Computed values

compound  symmetry  system  theory  remark  mean atomic volume [Å³/atom]  experiment
GaAlPSb  Pmm2  -  PET-OMat-S (machine-learned potential)  -  25  -
AuSb2  Fm-3m  -  GGA-PBEsol  -  26  volume 24.57 Å³/atom (diffraction)
tetragonal zirconium trialuminide  -  -  EAM (force field)  -  18  volume 17.34 Å³/atom (diffraction)
Ir4Cd  R-3m  biaxially strained by -1.5% in the (0001) plane  vdW-DF  -  16  -
Mg2ZrO4  Imma  +3% uniaxial strain along [010]  rigid-ion Morse (force field)  -  12  -
CoO  R3m  -  MACE-MPA-0 (machine-learned potential)  doubtful  12  CoO (Fm-3m): volume 9.65 Å³/atom (diffraction)
WSn3S8  Imm2  -  PBE+D3(BJ)  -  21  -
W7Mo  P-4m2  -1% uniaxial strain along [110]  GGA-PBEsol  -  16  -
4H-metallic silver  -  -  optB88-vdW  -  17  volume 18.04 Å³/atom (diffraction)
LuAgNb4O12  P-1  -  GGA-PBEsol  -  17  -
Be2Zn2S3Se  P3m1  -  SevenNet-0 (machine-learned potential)  -  18  -
PbGe7  I-42m  -  MACE-MPA-0 (machine-learned potential)  -  25  -